Simulation summary

| Crystal | Space group | Case | Method | Remark | Result | observed |
|---|---|---|---|---|---|---|
| RhY<sub>2</sub>Mg | P4/mmm | - | HSE06 | - | D(E) averaged from about 0.4 eV below to about 0.4 eV above E<sub>F</sub> 0.590 states/eV per atom | - |
| Sr3Al2As4 | C2/c | - | HSE06 | - | computed width of the largest electronic gap close to E<sub>F</sub> 1.801 eV; computed highest occupied to lowest unoccupied eigenvalue gap 1.801 eV | - |
| AlGa<sub>3</sub>La | I4mm | (100) surface plane, 9.0 Å film | HSEsol | doubtful: it includes the strain energy of another functional's geometry | γ<sub>surf</sub> 0.76 J/m2 | - |
| VTiO<sub>4</sub> | Pca2<sub>1</sub> | iron replacing vanadium (Fe<sub>V</sub>), 1 in 8 | PBEsol | doubtful: the moment doesn't fit the electron count, so bands are partly filled on this k-mesh | M<sub>tot</sub> per cell 10.28 Bohr magnetons; maximum local spin moment 3.632 Bohr magnetons | - |
| Sn<sub>2</sub>Ti<sub>2</sub>Sc<sub>2</sub>N | I4/mmm | (001) surface plane, 22.1 Å film | WC | - | γ<sub>surf</sub> 0.82 J/m2 | - |
| In<sub>2</sub>AuCa | Cmcm | - | HISS+SOC | - | computed band gap E<sub>g</sub> 0.00 eV | band gap 0 eV (metallic, no gap) |
| Li<sub>2</sub>RbCsSiO<sub>4</sub> | P-1 | - | PBEsol+D3 | doubtful: it includes the strain energy of another functional's geometry | ΔH<sub>mix</sub> relative to Rb<sub>2</sub>Li<sub>2</sub>SiO<sub>4</sub> (P-1) and Cs<sub>2</sub>Li<sub>2</sub>SiO<sub>4</sub> (P-1) -8.410 meV/atom | - |
| Nb<sub>2</sub>Zr<sub>3</sub>N<sub>5</sub> | C2/m | (100) surface plane, 13.8 Å film | HSE06 | - | D(E) averaged from about 0.2 eV below to about 0.2 eV above E<sub>F</sub> 0.309 states/eV per atom | - |
| BiYLaTe | R3m | neutral bismuth on the yttrium site (BiY), 52-atom cell, from the pure elements | r²SCAN+SOC | doubtful: it includes the strain energy of another functional's geometry | ΔE<sub>f</sub> 2.96 eV | - |
| SnGaBaH | P3m1 | - | r²SCAN | - | unit-cell edge length a 4.561 angstrom; unit cell dimension c 5.384 angstrom; density 5.593 g/cm³; mean nearest-neighbour (NN) spacing 2.209 angstrom; shortest interatomic contact 1.716 angstrom | - |
| ZrAu2Al2 | P4/nmm | (100) surface, 4.1 Å film | HSE06 | - | vacuum work function 4.16 eV | - |
| SrP<sub>2</sub> | P2<sub>1</sub>/c | antimony replacing phosphorus (SbP) (site 2 of 3), 1 in 24 | r²SCAN | - | ΔE<sub>sub</sub> 0.67 eV | - |